{"compound": "MgScAlTe4", "space_group": "I-4", "system": "+1% uniaxial strain along [110]", "method": "HSE06", "volume [Å³/atom]": 34.9}
{"compound": "TiCl2", "space_group": "Fmm2, #42", "system": "+1% (010) biaxial strain, out-of-plane dimension fixed", "method": "r2SCAN+rVV10", "energy relative to the unstrained cell [meV/atom]": 1.784, "mean in-plane stress, positive in tension [GPa]": 1.725}
{"compound": "TlPbIBr2", "space_group": "Cmc2_1, #36", "method": "PET-OMat-S (machine-learned potential)", "lowest optical phonon at the zone centre (negative if imaginary) [cm⁻¹]": 18.60}
{"compound": "C6H3F5O3Se", "space_group": "P-1, #2", "system": "P = 1 GPa", "method": "r2SCAN+D3(BJ)", "lowest optical phonon at the zone centre (negative if imaginary) [cm⁻¹]": 18.40}
{"compound": "CrSn12", "space_group": "Im-3, #204", "method": "HSE06", "formation energy [eV/atom]": 0.16}
{"compound": "Sc6AsS4", "space_group": "Cmcm, #63", "method": "r2SCAN", "density of states within about 0.4 eV of the Fermi level [states/eV per atom]": 0.591}
{"compound": "VGe2", "space_group": "P6222", "method": "r2SCAN+rVV10", "volume [Å³/atom]": 14.3}
{"compound": "CdMn3Se2Te2", "space_group": "R3m", "system": "at 2 GPa", "method": "r2SCAN", "remark": "not the ground state", "largest spin moment on one atom [μB]": 4.554}
{"compound": "cubic NiP2", "space_group": "Pa-3", "expt.": "NiP2 (C2/c): volume 14.50 Å³/atom (diffraction)", "method": "r2SCAN", "volume [Å³/atom]": 13.4}
{"compound": "NaLiTa2O6", "space_group": "R3, #146", "system": "46% unlike-species pairs, R3 ordering", "method": "SG4", "volume [Å³/atom]": 12.1}
{"compound": "Ti5C4", "space_group": "I4/m, #87", "system": "in the unit cell of Ti5N4", "method": "PBEsol", "density of states within about 0.2 eV of the Fermi level [states/eV per atom]": 0.273}
{"compound": "Sr2Pd4As3Sb", "space_group": "P-4m2, #115", "method": "PET-MAD-S 1.6 (machine-learned potential)", "bulk modulus [GPa]": 90}
{"compound": "Pb3P2Se6", "space_group": "P-3, #147", "system": "uniaxial strain ∥ [1-100]: +2%", "method": "HSE06", "calculated band gap [eV]": 1.26}
{"compound": "HfTiPd2Ni2Al2", "space_group": "Pmn2_1, #31", "method": "PBEsol", "volume [Å³/atom]": 14.3}
{"compound": "ZrPt2In", "space_group": "Fm-3m", "method": "PBEsol", "density of states within about 0.4 eV of the Fermi level [states/eV per atom]": 0.565}
{"compound": "Fe3Pd3Mn2", "space_group": "Pmmm, #47", "system": "biaxially strained by +1.6% in the (001) plane", "method": "PBEsol", "remark": "not the ground state", "net magnetic moment [μB/atom]": 2.09}
{"compound": "ZrSn2S4Se2", "space_group": "Cm, #8", "system": "+2.4% strain along the [010] axis, no transverse cell relaxation", "method": "r2SCAN+D3(BJ)", "hole mass (harmonic mean over directions) [m_e]": 0.911, "energy relative to the unstrained cell [meV/atom]": 5.242, "uniaxial stress, positive in tension [GPa]": 2.872}
{"compound": "Ag3GeS4", "space_group": "Pmn2_1, #31", "method": "MS2", "density of states within about 0.4 eV of the Fermi level [states/eV per atom]": 0.597}
{"compound": "Al2TeSe", "space_group": "P3m1", "method": "PET-OMat-S+D3(BJ) (machine-learned potential)", "elastic constant C44 [GPa]": 4.50, "Poisson's ratio (Hill average)": 0.308}
{"compound": "BaYPdNiO5", "space_group": "P4mm", "method": "r2SCAN-L", "formation energy [eV/atom]": -2.08}
{"compound": "WFeNi6", "space_group": "P4/mmm", "method": "r2SCAN", "density of states within about 0.2 eV of the Fermi level [states/eV per atom]": 0.897, "spin polarisation near the Fermi level [%]": -9.16, "largest spin moment on one atom [μB]": 3.258}
{"compound": "ScCuAlSn", "space_group": "Pmmm", "method": "PBEsol", "volume [Å³/atom]": 17.4}
{"compound": "wurtzite InN", "system": "strained +4.5% in shear between [11-20] and [1-100]", "method": "WC", "energy relative to the unstrained cell [meV/atom]": 5.241, "shear stress [GPa]": 2.433}
{"compound": "MnTeS2", "space_group": "R-3m, #166", "system": "biaxially strained by -2% in the (0001) plane", "method": "PBEsol", "net magnetic moment [μB/atom]": 0.49}
{"compound": "FePd4Pt4", "space_group": "C2/m, #12", "system": "in the unit cell of FePd4Ni4", "method": "PBEsol", "mean distance to the nearest neighbour [Å]": 2.548, "mean distance from the Pt site to its 12 nearest neighbours [Å]": 2.617}
{"compound": "C12H8O4S4", "space_group": "C2221", "method": "BLYP+D3", "mean electron effective mass [m_e]": 1.85}
{"compound": "Sc6Co3AsP2", "space_group": "C2", "system": "at 10 GPa", "method": "r2SCAN", "longest distance from Sc to its first shell of neighbours [Å]": 2.793, "change in volume [%]": -7.286}
{"compound": "CoTi2O4", "space_group": "Fd-3m, #227", "method": "LDA", "remark": "doubtful: it includes the strain energy of another functional's geometry", "formation energy [eV/atom]": -2.63}
{"compound": "C2H4S2", "space_group": "Pna2_1, #33", "system": "P = 4.5 GPa", "method": "HSE06+D3", "volume [Å³/atom]": 10.8}
{"compound": "Sc6Ru4FeCo", "space_group": "P4/mmm", "system": "+1% uniaxial strain along [100]", "method": "optB88-vdW", "net magnetic moment [μB/atom]": 0.09}
{"compound": "ε-Ag3Sn", "system": "+2% (100) biaxial strain, out-of-plane dimension fixed", "method": "vdW-DF-C09", "density of states within about 0.2 eV of the Fermi level [states/eV per atom]": 0.293}
{"compound": "wolframite-type GaTaO4", "space_group": "P2/c, #13", "system": "biaxially strained by -2% in the (010) plane", "expt.": "GaTaO4 (P2/c): a = 4.594, b = 5.572, c = 4.968 Å (powder XRD, on the paper's own axes)", "method": "HSE06", "lattice constant a [Å]": 4.504, "lattice constant b [Å]": 5.683, "lattice constant c [Å]": 4.864, "density [g/cm³]": 8.394, "mean distance to the nearest neighbour [Å]": 1.914, "shortest distance from O to its first shell of neighbours [Å]": 1.888}